First-principles data

HfLiNO (No. 59)
functional: GGA-PBEsol
remark: doubtful: two programs disagree under PBEsol; without LO-TO splitting
highest phonon wavenumber at q = 0 (without LO–TO splitting): 619 cm⁻¹

Pt₂WV (No. 65)
functional: SevenNet-0 (machine-learned potential)
remark: without LO-TO splitting
highest phonon wavenumber at q = 0 (without LO–TO splitting): 156 cm⁻¹

Co2PtNiAlSi (I212121), -1.5% biaxial strain in the (100) plane, other dimensions held
functional: GGA-PBEsol
remark: without LO-TO splitting
highest phonon wavenumber at q = 0 (without LO–TO splitting): 458 cm⁻¹

Zn₅HgMg₂Se₈ (No. 156)
functional: r2SCAN meta-GGA
remark: without LO-TO splitting
highest phonon wavenumber at q = 0 (without LO–TO splitting): 337 cm⁻¹

Ga4NP2As (Cm), -1.2% biaxial strain in the (001) plane
functional: SevenNet-0 (machine-learned potential)
remark: without LO-TO splitting
highest phonon wavenumber at q = 0 (without LO–TO splitting): 385 cm⁻¹

LiNbO3-type SnZnO₃ (No. 161), ε_biax = +3% in the (112̄0) plane, all other strains zero
functional: r2SCAN meta-GGA
remark: without LO-TO splitting
highest phonon wavenumber at q = 0 (without LO–TO splitting): 642 cm⁻¹

TiHf₂Se₃Te₃ (No. 156), uniaxial [112̄0] strain of +4.5%, laterally clamped
functional: r²SCAN+D3(BJ)
remark: without LO-TO splitting
highest phonon wavenumber at q = 0 (without LO–TO splitting): 256 cm⁻¹

ScAl3Ga2N6 (P3m1)
functional: HSE06 hybrid DFT
remark: without LO-TO splitting
highest phonon wavenumber at q = 0 (without LO–TO splitting): 839 cm⁻¹

Cu₃Co₂Pt (No. 187)
functional: HSE06 hybrid DFT
remark: without LO-TO splitting
highest phonon wavenumber at q = 0 (without LO–TO splitting): 245 cm⁻¹

Al₅InSb₆ (No. 156), in the unit cell of InGa₅Sb₆
functional: PET-OMAD-S (machine-learned potential)
remark: without LO-TO splitting
highest phonon wavenumber at q = 0 (without LO–TO splitting): 320 cm⁻¹

La₄PAsSb₂ (No. 10), -1% strain applied along the [001] axis
functional: r2SCAN meta-GGA
remark: without LO-TO splitting
highest phonon wavenumber at q = 0 (without LO–TO splitting): 206 cm⁻¹

MgGaZnTa (No. 119)
functional: r2SCAN meta-GGA
remark: without LO-TO splitting
highest phonon wavenumber at q = 0 (without LO–TO splitting): 319 cm⁻¹

Ga₅InBSb₇ (No. 160)
functional: PET-OMat-S+D3(BJ) (machine-learned potential)
remark: without LO-TO splitting
highest phonon wavenumber at q = 0 (without LO–TO splitting): 525 cm⁻¹

SnSrF₆ (No. 149)
functional: GGA-PBEsol
remark: without LO-TO splitting
highest phonon wavenumber at q = 0 (without LO–TO splitting): 570 cm⁻¹

PtZr₃Se₈ (No. 164)
functional: HSE06+D3(BJ)
remark: without LO-TO splitting
highest phonon wavenumber at q = 0 (without LO–TO splitting): 285 cm⁻¹

GaZnAuSe₃ (No. 8)
functional: r2SCAN meta-GGA
remark: without LO-TO splitting
highest phonon wavenumber at q = 0 (without LO–TO splitting): 264 cm⁻¹

Y₃CdN (No. 221)
functional: GGA-PBEsol
remark: without LO-TO splitting
highest phonon wavenumber at q = 0 (without LO–TO splitting): 372 cm⁻¹

AlGa₃B₃N₇ (No. 160), under 8 GPa
functional: r2SCAN meta-GGA
remark: without LO-TO splitting
highest phonon wavenumber at q = 0 (without LO–TO splitting): 1243 cm⁻¹

SnZnCuAgTe₄ (No. 82)
functional: GGA-PBEsol
remark: without LO-TO splitting
highest phonon wavenumber at q = 0 (without LO–TO splitting): 188 cm⁻¹

Ag₅Eu (No. 216)
functional: HISS
remark: without LO-TO splitting
highest phonon wavenumber at q = 0 (without LO–TO splitting): 208 cm⁻¹

Bi₄Te₃O₄ (No. 38), in the unit cell of Bi₄Se₃O₄
functional: SevenNet-l3i5 (machine-learned potential)
remark: without LO-TO splitting
highest phonon wavenumber at q = 0 (without LO–TO splitting): 399 cm⁻¹

ZnMg₃Si₂O₈ (No. 8)
functional: HSE06 hybrid DFT
remark: without LO-TO splitting
highest phonon wavenumber at q = 0 (without LO–TO splitting): 890 cm⁻¹

InS (Pnnm)
functional: r2SCAN meta-GGA
remark: without LO-TO splitting
highest phonon wavenumber at q = 0 (without LO–TO splitting): 338 cm⁻¹
observed: highest zone-centre phonon 317.6 cm⁻¹ (single crystal, 300 K, Raman scattering)

In₂TeS (No. 31)
functional: GGA-PBEsol
remark: without LO-TO splitting
highest phonon wavenumber at q = 0 (without LO–TO splitting): 284 cm⁻¹